Computed values

| formula | space group | method | remark | magnetic moment per atom [μ_B/atom] | experimental value |
|---|---|---|---|---|---|
| intermetallic Li₁₄In₅ | R-3m | PBE | - | 0.00 | - |
| YCoC | P42/mmc | PBE | - | 0.00 | - |
| VFe₂B₂ (vanadium iron boride) | P-4m2 | r²SCAN | the magnetic order is undecided | 0.00 | - |
| BrH₂MgP | Pmm2 | r²SCAN | - | 0.00 | - |
| SrCu₂As₂ (strontium copper arsenide) | I4/mmm | r²SCAN | - | 0.00 | - |
| DyCo₃B₂ (dysprosium cobalt boride) | P6/mmm | PBE | 4f moments left out | 0.00 | saturation moment per atom 1.267 μB (5 K, SQUID magnetometry) |
| CsFePO4 | Pnma | r²SCAN | - | 0.00 | - |
| intermetallic LaCu₄Zn₂ | I4/mmm | r²SCAN | - | 0.00 | - |
| ZnCoS₂ (zinc cobalt sulfide) | P3m1 | r²SCAN | - | 0.00 | - |
| HfMnGe (hafnium manganese germanide) | P-62m | r²SCAN | - | 0.94 | - |
| BaBOF3 | Cc | r²SCAN | - | 0.00 | - |
| Ni₃P (nickel phosphide) | I-4 | r²SCAN | - | 0.00 | - |
| CrF₃ (chromium fluoride) | Pm-3m | r2SCAN+U | - | 0.00 | - |
| Co₂BiTe (cobalt bismuth telluride) | P-6m2 | r²SCAN | - | 0.69 | - |
| ClEuHO | R3m | r2SCAN+rVV10 | - | 1.75 | - |
| Rb₂KTlTe₄ (rubidium potassium thallium telluride) | Pm | r2SCAN+rVV10 | - | 0.00 | - |
| K₂AuSb (potassium gold antimonide) | Cmcm | r2SCAN+rVV10 | - | 0.00 | - |
| CsIO₄ | I4₁/amd | r²SCAN | - | 0.00 | - |
| intermetallic Tm₃Pt | Pnma | r²SCAN | 4f moments left out; the magnetic order is undecided | 0.10 | - |
| Na2SrNiF6 | P21/c | r²SCAN | the magnetic order is undecided | 0.20 | - |
| Si2ON2 | P42/m | r²SCAN | - | 0.00 | - |
| (H3O)MgF3·6H2O | R3 | r2SCAN+D3 | - | 0.00 | - |
| NaMnO2 | R-3 | r2SCAN+U | - | 0.00 | - |
| Rb₂YbF₄ (rubidium ytterbium fluoride) | Cmce | r²SCAN | - | 0.02 | - |
| CsTi2AsTe2 | P4/mmm | r²SCAN | the magnetic order is undecided | 0.33 | - |
| Na2NiS2 | Ibam | r2SCAN+rVV10 | - | 0.00 | - |
| Rb₂Tl₅Mn₂F₁₁ (rubidium thallium manganese fluoride) | Amm2 | r²SCAN | - | 0.00 | - |
| Th₂ScH₆ (thorium scandium hydride) | P-3m1 | r2SCAN+rVV10 | - | 0.00 | - |
| Rb₂CuPtO₄ (rubidium copper platinum oxide) | Cmmm | r²SCAN | - | 0.00 | - |
| Hf₅MoSi₄ (hafnium molybdenum silicide) | P4/m | r²SCAN | - | 0.00 | - |
| FePdIr₂O₆ (iron palladium iridium oxide) | Cmmm | r2SCAN+U | - | 0.23 | - |
| Ca₃S₂Se | I4/mmm | HSEsol | - | 0.00 | - |